tetragonal Sc3Co2Zn in P4/mmm (spins alternating (110) planes) was studied in DFT-PBEsol, where its net spin moment equals 0.05 μ_B/atom.
trigonal ordered Mg0.5Zn1.5PbTe3 in P3m1 was studied in GW (G₀W₀@r2SCAN), where its computed min. direct gap equals 1.921 eV.
Mn2Ag2AsS6 in C2 was studied in hybrid DFT (HSE06) (remark: doubtful: the cells may differ in a second way, such as a distortion that only some of them made, so their differences needn't come from the stated change), where its highest spin moment of any atom equals 3.689 μB.
monoclinic C7H7NO2Se4 in P21/c was studied in HSE06+D3 (remark: doubtful), where its electron effective mass equals 3.53 m_e.
Within DFT-PBEsol, tetragonal Ti3Ru2Fe in P4/mmm is found to have an average volume per atom of 13.6 Å³/atom.
Within MACE-MPA-0 (machine-learned potential), HfN in P63/mmc (started as P63/mmc) is found to have an average volume per atom of 11.7 Å³/atom. Experiment gives HfN (Fm-3m) a volume of 11.53 Å³/atom (diffraction).
Within SCAN+rVV10, orthorhombic TiSe5 in Cmcm (at 1.5 GPa) is found to have an average volume per atom of 23.2 Å³/atom.
monoclinic barium bismuth oxide in C2/m (-1.5% biaxial strain in the (001) plane) was studied in DFT (r2SCAN), where its unit-cell parameter a equals 10.49 Å, its length of lattice vector b equals 6.065 Å, its unit cell dimension c equals 6.241 Å, its crystal density equals 8.006 g/cc, its average distance from each atom to its closest neighbor equals 2.256 Å and its minimum first-shell distance around Ba equals 2.702 Å. In the lab, BaBiO3 (perovskite, C2/m) shows a = 4.354 Å (pseudo-cubic cell parameter of monoclinic crystal, powder x-ray diffraction, on the paper's own axes). In the lab, unstrained BaBiO3 (orthorhombic) shows a density of 7.88 g/cm³.
orthorhombic CN6O in Pnma (+1.5% biaxial strain in the (001) plane) was studied in r2SCAN+D3(BJ) (remark: doubtful: the pseudopotential, basis or grid may have caused an error), where its unit-cell parameter a equals 5.452 Å, its length of lattice vector b equals 5.590 Å, its unit cell dimension c equals 13.74 Å and its crystal density equals 1.778 g/cc. Experiment gives CN6O (Pnma) a = 5.431, b = 5.797, c = 13.8 Å (150 K, diffraction, on the paper's own axes).
KLiZn3O4 in Cm (+1.5% biaxial strain in the (001) plane, other dimensions held) was studied in hybrid DFT (HSE06), where its computed energy band gap equals 3.26 eV.
monoclinic indium orthotantalate was studied in DFT-PBEsol, where its computed min. direct gap equals 3.789 eV.
Co8RhIr in P3m1 was studied in DFT (r2SCAN) (remark: doubtful: it includes the strain energy of another functional's geometry), where its E_form equals 0.04 eV per atom.
Within DFT (LDA), hexagonal Ni3AuIn2 in P6/mmm is found to have an elastic stiffness coefficient c33 of 239.5 GPa, an elastic stiffness coefficient c44 of 42.47 GPa, a polycrystalline Poisson's ratio ν (Hill average) of 0.346, a polycrystalline longitudinal elastic wave velocity v_l of 4.424 km/s, a v_t (polycrystal) of 2.148 km/s and a θ_D^el of 286.1 K.
Within r2SCAN+rVV10, trigonal WPt2S4Se2 in P3m1 is found to have a 589 nm reflectivity of 39.10 %, an index of refraction at 589 nm of 3.464, an extinction coefficient at 589 nm of 1.681, an index of refraction at 193 nm of 2.258 and an extinction coefficient at 193 nm of 1.711.
rhombohedral Ru3Ir2Ni2 in R-3m was studied in DFT-PBEsol, where its electronic DOS in a window of about ±0.2 eV centered on the Fermi energy equals 1.259 states/eV per atom.
Within SOGGA, ZrTi6C2N5 in Cm (remark: doubtful: it includes the strain energy of another functional's geometry) is found to have an E_form of -1.64 eV per atom.
Within HISS, dolomite-type Cd0.5Mg0.5CO3 in R-3 is found to have a computed energy band gap of 6.77 eV.
Within hybrid DFT (HSE06), monoclinic Cu2HfSSe2 in C2/m is found to have an average volume per atom of 20.4 Å³/atom.
Within DFT-PBEsol, hexagonal LaFe2Ga in P63/mmc is found to have an elastic stiffness coefficient c44 of 21.63 GPa, a polycrystalline Poisson's ratio ν (Hill average) of 0.338, a polycrystalline longitudinal elastic wave velocity v_l of 4.489 km/s, a v_t (polycrystal) of 2.221 km/s and a θ_D^el of 281.1 K.
Within DFT (r2SCAN), tetragonal PdTa2O6 in P42/mnm is found to have an average volume per atom of 12.0 Å³/atom.
Within MS2, hexagonal La2ScAlO6 in P-6m2 is found to have an average volume per atom of 17.5 Å³/atom.
Within PET-OMat-S (machine-learned potential), tetragonal Y2RuZnC in P4/mmm is found to have a frequency of the lowest Γ-point optical mode (negative values denote imaginary frequencies) of 54.83 cm-1.
trigonal ordered Mg0.25Hg0.75Se0.25Te0.75 in P3m1 was studied in DFT-PBEsol, where its shear modulus (VRH average) equals 12.28 GPa, its Hill-averaged Young's modulus equals 33.53 GPa, its elastic stiffness coefficient c11 equals 59.24 GPa, its elastic stiffness coefficient c12 equals 36.28 GPa, its elastic stiffness coefficient c13 equals 28.67 GPa and its elastic stiffness coefficient c33 equals 68.90 GPa.
Within DFT (r2SCAN), monoclinic ordered InSn0.5Ge0.5Te2 in P2/m is found to have an E_form of -0.24 eV per atom.
Within DFT (LDA), 87R-carborundum (+2.4% biaxial strain in the (11-20) plane) is found to have a computed min. direct gap of 2.918 eV. In experiments on unstrained SiC (cubic, F-43m), the smallest direct gap is 6.0 eV (300 K).
orthorhombic Fe3Co2Pt6Ni in Amm2 (at 4.5 GPa) was studied in DFT (r2SCAN), where its net spin moment equals 1.38 μ_B/atom.
Within DFT-PBEsol, tetragonal titanium monosulphide in I41md is found to have a B_0 of 160 GPa.
Within revTPSS, hexagonal HfTiAsB in P63mc (on the lattice of HfTiAsP) is found to have an electronic DOS in a window of about ±0.2 eV centered on the Fermi energy of 0.405 states/eV per atom.
monoclinic C8H28F10N4O2Ti2 in P21/c was studied in PBEsol+SOC (remark: not the ground state; doubtful), where its net spin moment equals 0.00 μ_B/atom.
Within DFT (r2SCAN), TiCu3Al in Cmcm is found to have an E_form of -0.26 eV per atom.
Within r2SCAN+D3(BJ), NaLiV2Se3S in C2/m (+1.5% biaxial strain in the (001) plane) is found to have an electron effective mass of 0.89 m_e.
Within hybrid DFT (HSE06), orthorhombic Ga4N2AsSb in Pmm2 is found to have a frequency of the lowest Γ-point optical mode (negative values denote imaginary frequencies) of -110.5 cm-1.